Computed values

MgZnO2 [P4/mmm], (110) surface, 8.5 Å film by DFT-HSE06 → valence band maximum below the vacuum level 5.5 eV
chalcopyrite silver indium diselenide (110) [I-42d], film thickness 13.1 Å by HSEsol → valence band maximum below the vacuum level 6.2 eV
ZnMg2O3 (001) [Immm], film thickness 18.1 Å by HSE06@PBE → valence band maximum below the vacuum level 5.8 eV
TaInS2Se2 [Pm], 2D slab, 3-layer slab by DFT-r2SCAN (remark: doubtful) → valence band maximum below the vacuum level 5.9 eV
ScSbSeTe2, sheet by rSCAN (remark: doubtful) → valence band maximum below the vacuum level 6.1 eV
PtSnS2Se2 [C2/m], 2D slab, layer number N = 1 by DFT (LDA) → valence band maximum below the vacuum level 6.1 eV
W2S3Se [Pm], sheet, 1 layer by r²SCAN+rVV10 (remark: doubtful) → valence band maximum below the vacuum level 5.9 eV
BiSbTe3 [R3m], sheet, 1 layer by PBE+D3(BJ) (remark: doubtful) → valence band maximum below the vacuum level 5.1 eV
SnSiO4 (100) [P-42_1m], film thickness 9.1 Å by PBEsol+D3(BJ) → valence band maximum below the vacuum level 7.3 eV
NaSnP [P63mc], (11-20) surface, 3.8 Å film by HSE06@PBE → valence band maximum below the vacuum level 4.1 eV
ZrO2 [Pca21], (010) surface, 5.1 Å film by DFT-PBE → valence band maximum below the vacuum level 7.2 eV
alpha-quartz germania (0001), film thickness 7.5 Å by DFT-PBE → valence band maximum below the vacuum level 8.1 eV
B1 lead(II) sulfide (001), film thickness 14.8 Å by DFT-PBEsol → valence band maximum below the vacuum level 4.3 eV [experimental value: PbS (Fm-3m): ionisation energy 5 eV (photoemission threshold)]
InSbSeTe2 [R3m], 2D slab, layer number N = 1 by HSE03 (remark: doubtful) → valence band maximum below the vacuum level 5.7 eV
Ga2Al2P2AsSb (010) [Cm], film thickness 4.0 Å by DFT-PBEsol → valence band maximum below the vacuum level 5.5 eV
W3Se5S, sheet by DFT-PBEsol (remark: doubtful) → valence band maximum below the vacuum level 5.3 eV
ZnWO4 [P2/c], (001) surface, 7.5 Å film by DFT-PBE → valence band maximum below the vacuum level 7.5 eV
corundum-type In2O3 [R-3c], (0001) surface, 4.9 Å film by DFT-r2SCAN → valence band maximum below the vacuum level 5.7 eV [experimental value: In2O3 (Ia-3): ionisation energy 8.15 eV]
ZrS2, sheet by DFT-HSE06 → valence band maximum below the vacuum level 6.9 eV
Pb5Se3Te2 (100) [C2/m], film thickness 6.4 Å by DFT (LDA) → valence band maximum below the vacuum level 4.9 eV
BiSbSe2Te [P2/m], 2D slab, 2-layer slab by HSE06@PBE → valence band maximum below the vacuum level 5.4 eV
VTaO5 (010) [P2_1/m], film thickness 5.6 Å by DFT-PBEsol → valence band maximum below the vacuum level 6.9 eV
SnSeS [P1], 2D slab, 2-layer slab by r²SCAN+D3(BJ) (remark: doubtful) → valence band maximum below the vacuum level 6.6 eV
Li9Bi2Sb [Immm], (001) surface, 7.0 Å film by optB88-vdW → valence band maximum below the vacuum level 4.4 eV
GaAlN2 [P3m1], (11-20) surface, 4.7 Å film by PBE+D3(BJ) → valence band maximum below the vacuum level 5.5 eV
cuprite (copper(I) oxide), (111) surface plane, film thickness 4.9 Å by DFT-PBEsol → valence band maximum below the vacuum level 5.3 eV [experimental value: ionisation energy 5.78 eV ((111) face, 90 K, 6 eV laser photoemission)]
WSSe, 2D slab by DFT-PBEsol (remark: doubtful) → valence band maximum below the vacuum level 5.8 eV
tetragonal rutile stannic oxide (110), film thickness 16.8 Å by DFT (LDA) → valence band maximum below the vacuum level 7.7 eV [experimental value: SnO2 (P42/mnm): ionisation energy 7.9 eV (valence band maximum relative to vacuum)]
AsSbSTe2 [R3m], 2D slab, 2-layer slab by PBE0@PBE → valence band maximum below the vacuum level 5.1 eV
In2PSb (11-20) [R3m], film thickness 4.4 Å by revPBE+D3(BJ) → valence band maximum below the vacuum level 5.0 eV
Cd2MgS3 (010) [Imm2], film thickness 6.1 Å by DFT-r2SCAN → valence band maximum below the vacuum level 6.3 eV
corundum-type indium(III) sulfide (0001), film thickness 6.0 Å by DFT-PBEsol → valence band maximum below the vacuum level 5.9 eV